Computed values

YSc2InN4 (space group R3m), +0.75% biaxial strain in the (0001) plane
functional: DFT-r2SCAN
calculated E<sub>g</sub> (direct): 2.025 eV

ordered PbS<sub>0.6</sub>Se<sub>0.4</sub> (space group Imm2)
functional: DFT-PBE
calculated E<sub>g</sub> (direct): 0.511 eV

MgSiN2 (space group Ima2), on the lattice of MgGeN2
functional: DFT-PBE
calculated E<sub>g</sub> (direct): 0.267 eV
measured: MgSiN2 (Pna21): smallest direct gap 6.35 eV (film, optical transmittance)

KYS<sub>2</sub> (space group R-3m), under biaxial strain of -3% in the (0001) plane
functional: HSE06@PBE
calculated E<sub>g</sub> (direct): 3.950 eV

GeSb2SeTe3, sheet, +0.5% biaxial strain in its plane
functional: DFT-PBEsol
calculated E<sub>g</sub> (direct): 0.438 eV

ordered Si<sub>0.625</sub>Ge<sub>0.375</sub> (space group P-43m)
functional: HSEsol
calculated E<sub>g</sub> (direct): 0.991 eV

TaVO5 (space group Pm)
functional: HSEsol
calculated E<sub>g</sub> (direct): 2.466 eV

wurtzite CdTe (space group P63mc), +1% uniaxial strain along [1-100]
functional: DFT (LDA)
calculated E<sub>g</sub> (direct): 0.671 eV
measured: CdTe (P63mc): band gap 1.47 eV (film, UV-Vis absorption)

ScBiO<sub>2</sub>Te (space group I4mm), -3% (110) biaxial strain, out-of-plane dimension fixed
functional: r2SCAN0
calculated E<sub>g</sub> (direct): 3.539 eV

LiBaAs (space group P-6m2), +2.4% biaxial strain in the (0001) plane
functional: DFT-PBEsol
calculated E<sub>g</sub> (direct): 0.491 eV

Cd5S2Se2Te (space group I-4m2), at 2 GPa
functional: PBEsol+D3
calculated E<sub>g</sub> (direct): 0.435 eV

GaSBr, two-dimensional structure
functional: DFT-HSE06
calculated E<sub>g</sub> (direct): 2.506 eV

InGa<sub>3</sub>PAs<sub>3</sub> (space group Pm), under uniaxial strain of -0.75% in the [010] direction
functional: PBE0@PBE
calculated E<sub>g</sub> (direct): 1.613 eV

ordered Ge<sub>0.25</sub>Si<sub>0.75</sub>O<sub>2</sub> (space group P3m1)
functional: HSE06@PBE
calculated E<sub>g</sub> (direct): 6.759 eV

TiSiC<sub>2</sub> (space group P6<sub>3</sub>mc), in the HfSiC<sub>2</sub> lattice
functional: PW91
calculated E<sub>g</sub> (direct): 1.097 eV

GeSi2N4 (space group Cc), +1.6% uniaxial strain along [100]
functional: HSE06@PBE
calculated E<sub>g</sub> (direct): 4.835 eV

ZrO<sub>2</sub> (space group P4<sub>2</sub>/nmc)
functional: GW (G0W0@PBE)
calculated E<sub>g</sub> (direct): 5.734 eV
measured: ZrO2 (tetragonal, P42/nmc): smallest direct gap 5.87 eV (film, nanostructure, 5 nm layers in Al2O3 nanolaminate, Al2O3 absorption subtracted, optical transmission and reflection)

MgGaAlO<sub>4</sub> (space group Imma), under uniaxial strain of -0.8% in the [100] direction
functional: DFT-PBEsol
calculated E<sub>g</sub> (direct): 3.943 eV

MgAg<sub>2</sub>SiS<sub>4</sub> (space group Pmn2<sub>1</sub>)
functional: r2SCAN+D4
calculated E<sub>g</sub> (direct): 2.194 eV

WO<sub>2</sub>, two-dimensional structure
functional: GLLB-SC
calculated E<sub>g</sub> (direct): 2.390 eV

rhombohedral BaTiO<sub>3</sub> (space group R3m)
functional: HSEsol
calculated E<sub>g</sub> (direct): 3.909 eV
measured: BaTiO3 (tetragonal, P4mm): smallest direct gap 3.13 eV (single crystal, 298 K, from k^2 extrapolation, optical absorption edge)

Sr<sub>4</sub>As<sub>2</sub>O (space group I4/mmm), uniaxial [110] strain of +3%, laterally clamped
functional: HSE06@PBE
calculated E<sub>g</sub> (direct): 2.027 eV

Au<sub>8</sub>O<sub>3</sub>S (space group P-42m), under biaxial strain of -0.8% in the (001) plane
functional: HSE06@PBE
calculated E<sub>g</sub> (direct): 1.420 eV

ordered Ga<sub>0.25</sub>Al<sub>0.75</sub>N (space group Pm)
functional: DFT-r2SCAN
calculated E<sub>g</sub> (direct): 4.041 eV
measured: Ga0.25Al0.75N (alloy, wurtzite, P63mc): band gap 5.25 eV (film, 300 K, deep-UV photoluminescence)